1. GaIr2Eu2C (Immm): r2SCAN ρ_calc 10.32 g/cm3, decomposition energy (negative if stable) -69 meV/atom, atomisation energy per atom 5.48 eV/atom, density of states at the Fermi level 0.88 per eV per atom
2. CsBi2F7 (Pmmn): r2SCAN hole self-trapping energy 0.71 eV, STH level depth 2.10 eV, activation energy for hole hopping 0.24 eV
3. Ca3Pd13Sb2 (Cmmm): r2SCAN ρ_calc 8.67 g/cm3, decomposition energy (negative if stable) -3 meV/atom, atomisation energy per atom 4.16 eV/atom, density of states at the Fermi level 0.46 per eV per atom
4. beryllium-doped GaAs with a dopant concentration of 10^17 cm⁻³, annealed at 550 °C after growth at 650 °C, an anion share of 0.4 and a hydrogen partial pressure of 10^−1 bar: our DFT code (r2SCAN) (remark: an upper limit) log10 of the compensating charge density in cm⁻³ 12
5. anyuiite (Pb2Au): PBE enthalpy of formation -0.09 eV/atom; vs expt.: formation enthalpy = -1.5 kcal/mol, or -0.0217 eV/atom (298 K)
6. Cs2Mg2S3O12(0001) (P63), another cut: r2SCAN surface energy γ 0.26 J/m^2
7. AgSrSF (Ibca): r2SCAN magnetic moment per atom 0.00 μ_B/atom
8. Ca2ThSi2 (P4/mbm): the learned potential PET-MAD, at its own relaxed structure and not DFT's volume V after geometry optimisation with a machine-learned force field 26.35 Å3/atom, formation energy from a machine learning potential at its own optimized geometries -0.352 eV/atom, ML-potential decomposition energy (negative if stable, all structures relaxed with the same potential) 283 meV/atom
9. Pd6Ca2H (R3m): r2SCAN enthalpy of formation -0.53 eV/atom
10. Te (R-3m): r2SCAN+rVV10 volume per atom 31.9 Å3/atom; vs expt.: Te (P3121): volume = 33.94 Å³/atom (diffraction)
11. Re2Y(111) (Fd-3m): PBE surface energy γ 2.07 J/m^2
12. MgCuAs (F-43m): r2SCAN volume per atom 16.9 Å3/atom; vs expt.: MgCuAs (P4/nmm): volume = 16.31 Å³/atom (diffraction)
13. SnSrN2 (I-42d): the Wannier-Mott model (on r2SCAN's masses and permittivity) exciton binding energy E_b (Wannier–Mott model) 0.074 eV, effective Bohr radius of the Mott-Wannier exciton 16.6 Å
14. CuBr with Na impurities at 10^16.5 cm⁻³, grown at 120 °C under conditions corresponding to 1 on a scale from anion-poor (0) to anion-rich (1): VASP (PBEsol with hybrid band edges) log10 hole carrier concentration (cm-3) 15.30, acceptor depth 0.238 eV, log10 of the compensating charge density in cm⁻³ 18.64, log10 of the solid solubility limit in atoms/cm³ 16.93, thermodynamic supersaturation -0.0334 eV
15. WB3(10-12) (P-3m1): r2SCAN surface energy γ 3.76 J/m^2
16. Si: the Si(001) surface with 1 C, 1 O and 2 H added, and 1 Si removed, structure c5f004: our DFT code (PBEsol) E_rel (start = 0) 0.13 eV
17. La3Ac (Pm-3m), (110) surface: PBE work function 2.93 eV
18. AlSrLi3S4 (P21/m): an estimate of Ce³⁺'s light (PBEsol ΔSCF and a learned potential's force constants, scaled to measurement) estimated photon energy of 5d → 4f emission from trivalent cerium 2.77 eV
19. NC–Si(NH)–O–Si–H dimers at +1.5% strain: VASP (PBE, half hole) N 1s binding energy shift -0.82 eV, 2p core-level shift (CLS) of the left silicon atom 1.47 eV
20. half-Heusler BiPdY (F-43m): HSE06 calculated minimum direct band gap 0.42 eV; vs expt.: band gap = 0.1 eV (4.6 K, scanning tunnelling spectroscopy)
21. Ni5Mn4Sb4 (P-4m2): r2SCAN maximum local magnetic moment 3.94 μ_B, net magnetization 0.94 T, absolute value of the spin polarization at E_F 8 %, E(lowest non-FM order) − E(FM) 72 meV per magnetic atom
22. Re2P (Pnma): r2SCAN ρ_calc 16.37 g/cm3, decomposition energy (negative if stable) -54 meV/atom, atomisation energy per atom 6.46 eV/atom, density of states at the Fermi level 0.42 per eV per atom; vs expt.: density = 16.387 g/cm³ (X-ray)
23. CHA-framework SiO₂ (2 Ge, Cu sited at Ga): r2SCAN-D4 CO binding energy 148 kJ mol⁻¹, N2 binding energy 67.9 kJ mol⁻¹, CO2 binding energy 40.0 kJ mol⁻¹, largest free sphere diameter 3.0 Å
24. AuNi2Mg3La3(011) (Pnma), no spin: r2SCAN surface energy γ 0.97 J/m^2
25. Sr3H10B2F2 (Cc): r2SCAN magnetic moment per atom 0.00 μ_B/atom
26. Sn2KF5 (P3): r2SCAN+rVV10 hole self-trapping energy 1.34 eV, STH level depth 2.77 eV
27. BeK2H4 (P21/m): r2SCAN+rVV10 enthalpy of formation -0.36 eV/atom
28. H–Si–S–Si(NH)–H dimers at +1% strain: Quantum ESPRESSO (PBE, equivalent core) Si 2p binding energy shift of the right atom 0.82 eV
29. OsLa2SiAs(001) (C2/m): r2SCAN surface energy γ 0.56 J/m^2
30. PdCsSi (P4/nmm): r2SCAN+rVV10 enthalpy of formation -0.34 eV/atom
31. Ge: germanium with 1 B, 1 Sn and 2 H added, and 3 Ge removed, in charge state −1, structure 504d90: our DFT code (PBEsol) E_rel (start = 0) -0.44 eV
32. Ni4CaCsAs4 (P4/mmm): PBE ρ_calc 5.81 g/cm3, decomposition energy (negative if stable) 11 meV/atom, atomisation energy per atom 3.87 eV/atom, density of states at the Fermi level 0.66 per eV per atom